Simulation summary

Mo2IrCo2Pt3 in Pmm2 / LDA / calculated band gap E_g: 0.00 eV
trigonal O6SbYZr in P-31m / v2-sregTM (remark: doubtful) / m_h* (harmonic average over directions): 2.429 m0
cubic Ga2In6N in Fm-3m / MACE-MPA-0 (machine-learned potential) (remark: doubtful: the cell is unstable against strain in DFT) / G_Hill: 2.63 GPa / aggregate Young's modulus Y (VRH): 7.70 GPa / C11: 39.77 GPa / C12: 38.76 GPa / C44: 6.52 GPa / Poisson's ratio (Hill): 0.467
hexagonal Bi5InTa3 in P6/mmm, -1% biaxial strain in the (10-10) plane / HSE06 (remark: doubtful: the k-mesh, or the interpolation on it, may be too coarse) / density of states within about 0.2 eV of the Fermi energy: 0.430 states/eV per atom
tetragonal SbTeU in P4/nmm / rVV10+SOC / density of states within about 0.2 eV of the Fermi energy: 1.529 states/eV per atom / maximum local spin moment: 2.106 μ_B / maximum absolute site-resolved orbital moment m_orb: 2.501 μ_B; vs lab value: ordered moment 1.93 μB (tetragonal P4/nmm, single crystal, for U, magnetization)
monoclinic C2H6Zn in P21/c, at 0.5 GPa / r2SCAN+D3(BJ) / average volume per atom: 8.8 Å^3/atom; vs lab value: C2H6Zn (P21/c) at ambient pressure: volume 10.61 Å³/atom (150 K, diffraction)
tetragonal lanthanum diantimonide (LaSb2) in P4/nmm / PBEsol / formation energy: -0.80 eV per atom; vs lab value: LaSb2 (Cmce): formation enthalpy -276 kJ/mol, or -0.954 eV/atom (300 K, direct-reaction isoperibol calorimetry)
rhombohedral Cr2O8Sr3 in R-3m / mBEEF / net magnetic moment μ: 0.15 Bohr magnetons per atom; vs lab value: Cr2O8Sr3 (monoclinic, orbitally ordered, C2/c): saturation moment per atom 0.1515 μB (single crystal, in a saturating field, 1.5 K, pulsed high-field magnetisation)
monoclinic GaIn3SSe2Te in P2/m, +0.75% shear strain between [100] and [010] / M06-SX / calculated band gap E_g: 1.33 eV
TlAt in Fm-3m / DD-r2SCANH / calculated band gap E_g: 2.69 eV
trigonal S6Ti2W in P-31m / PBEsol / formation energy: -0.97 eV per atom
trigonal HfS6VZr in P3m1 / HSE06 / calculated band gap E_g: 0.28 eV